Simulation summary

| crystal | symmetry | system | method | remark | result | measured |
|---|---|---|---|---|---|---|
| Cr1 V1 Zr2 | #166 | - | DFT (r2SCAN) | doubtful | arithmetic mean of the Voigt and Reuss shear moduli 43.26 GPa; VRH Young's modulus 112.2 GPa; C$_{11}$ 151.2 GPa; C$_{12}$ 67.32 GPa; C$_{13}$ 58.21 GPa; C$_{33}$ 160.7 GPa | - |
| Pd1 Y1 | #63 | +1.2% uniaxial deformation along [010] | hybrid DFT (HSE06) | - | computed bandgap energy 0.00 eV | - |
| Mg1 S3 Se1 Zn3 | #38 | - | DFT-PBEsol | - | static dielectric constant 8.8 | - |
| germanium monophosphide (GeP) | #164 | - | HSE12 | - | computed bandgap energy 0.00 eV | GeP (C2/m): band gap = 0.9 eV |
| ordered SnSe$_{0.5}$Te$_{0.5}$ | #166 | - | hybrid DFT (HSE06) | - | cell volume per atom 29.6 Å³ per atom | - |
| L21 TiCu$_{2}$Al | - | ε$_{biax}$ = -0.8% in the (001) plane | DFT (LDA) | - | near-Fermi-level density of states (DOS, window half-width ≈ 0.2 eV) 0.404 states/eV per atom; avg. Fermi velocity v$_{F}$ 5.130 10⁵ m/s; strain energy E$_{s}$ 0.530 meV per atom; mean in-plane normal stress in the tension-positive convention -0.986 GPa | - |
| Ge1 Ru2 Sb1 | #26 | - | PET-OMAD-S (machine-learned potential) | - | lowest optical-branch frequency at the BZ center (negative for an imaginary mode) 89.60 cm⁻¹ | - |
| lead hafnium oxide (PbHfO$_{3}$) | #160 | (0001) plane strained biaxially by -2.25%, remaining dimensions unchanged | DFT-PBEsol | - | strain energy E$_{s}$ 17.71 meV per atom; mean in-plane normal stress in the tension-positive convention -9.173 GPa | - |
| As1 F8 Mg1 O2 V1 | #8 | fixed MgNbVO$_{2}$F$_{8}$ cell | r²SCAN+D3(BJ) | doubtful: two programs disagree under rVV10 | average distance from the As site to its first coordination shell 1.593 angstrom | - |
| C4 Ca3 Co1 | #12 | ε$_{biax}$ = -0.5% in the (100) plane | DFT (r2SCAN) | without LO-TO splitting | top zone-centre optical mode 1647 cm⁻¹ | - |
| P1 Pd1 Y1 | #194 | ε$_{biax}$ = +3% in the (0001) plane | hybrid DFT (HSE06) | - | cell volume per atom 19.3 Å³ per atom | - |
| Al2 As6 Ga3 In1 | #25 | - | GFN1-xTB (tight binding) | - | cell volume per atom 23.4 Å³ per atom | - |
| Ag1 Cl6 Cs2 Rh1 | #164 | - | DFT (r2SCAN) | - | lattice parameter a 7.216 angstrom; c-axis lattice parameter 6.550 angstrom; mass per unit volume 3.875 g cm⁻³; average nearest-neighbor distance ⟨d$_{NN}$⟩ 2.658 angstrom; minimum first-shell coordination distance d$_{min}$ of Cs 3.614 angstrom; longest Cs bond length in the first coordination shell 3.630 angstrom | - |
| gallium(III) phosphide (GaP) | #194 | P = 2 GPa | r²SCAN+rVV10 | - | cell volume per atom 16.4 Å³ per atom | GaP (F-43m) at ambient pressure: volume = 20.24 Å³/atom (diffraction) |
| Au1 Ga3 Sr2 | #187 | - | MS-PBEl | - | cell volume per atom 26.3 Å³ per atom | - |
| Cd1 Mg2 P2 | #156 | - | WC | - | m$_{h}$* (harmonic average over directions) 0.312 mₑ | - |
| seifertite (SiO2) | Pbcn | - | hybrid DFT (HSE06) | - | computed direct band gap 7.863 eV | SiO2 (P42/mnm): optical gap = 8.75 eV (single crystal, 290 K, optical absorption threshold) |
| F6 Hg1 In1 Mo1 | #149 | - | mBEEF | - | magnetic moment 0.11 Bohr magnetons per atom | - |
| Ag2 As1 Cu1 S4 | #82 | - | hybrid DFT (HSE06) | - | cell volume per atom 21.3 Å³ per atom | - |
| HfPtSi | F-43m | +1% uniaxial strain along [001] | DFT (r2SCAN) | - | strain energy E$_{s}$ 0.857 meV per atom; applied uniaxial stress (σ > 0 for tension) 1.486 GPa | - |
| Al1 As4 B1 Ga2 | #121 | - | hybrid DFT (HSE06) | - | computed direct band gap 1.668 eV | - |
| Cu1 Gd1 O2 | #194 | (0001) plane strained biaxially by -3%, remaining dimensions unchanged | DFT-PBEsol | doubtful | strain energy E$_{s}$ 23.42 meV per atom | - |
| Ga2 Ge1 O6 Zn1 | #146 | - | HSE06+BSE | - | refractive index n at 589 nm with electron-hole interaction 2.019 | - |
| P2 Ru2 Y1 | #139 | - | HISS | - | cell volume per atom 15.1 Å³ per atom | - |
| rhombohedral tungsten disulphide | - | -1.6% uniaxial deformation along [1$\bar{1}$00] | HSE06+D3 | - | lowest optical-branch frequency at the BZ center (negative for an imaginary mode) 309.7 cm⁻¹ | - |
| Bi2 Lu1 Y1 | #12 | - | DFT-PBEsol | - | near-Fermi-level density of states (DOS, window half-width ≈ 0.4 eV) 0.170 states/eV per atom; highest zone-center phonon frequency of the computed cell 157.7 cm⁻¹ | - |
| erbium oxysulphide (Er$_{2}$O$_{2}$S) | #164 | - | SevenNet-0 (machine-learned potential) | - | lowest optical-branch frequency at the BZ center (negative for an imaginary mode) 92.89 cm⁻¹ | - |
| tantalum(IV) oxide (TaO$_{2}$) | #164 | - | DFT (LDA) | - | lowest optical-branch frequency at the BZ center (negative for an imaginary mode) 337.7 cm⁻¹ | - |
| hexagonal zirconium(II) oxide | - | - | DFT (LDA) | - | near-Fermi-level density of states (DOS, window half-width ≈ 0.4 eV) 0.120 states/eV per atom | - |
| Be2 Cd1 Se4 Zn1 | #7 | - | OFR2 | - | computed bandgap energy 2.34 eV | - |
| BiSeO | I4/mmm | - | hybrid DFT (HSE06) | - | enthalpy of formation -0.71 eV atom⁻¹ | - |
| Cr1 Cu2 Fe1 Pd2 Pt2 | #21 | - | DFT (r2SCAN) | not the ground state | average nearest-neighbor distance around Cr (CN = 12) 2.698 angstrom | - |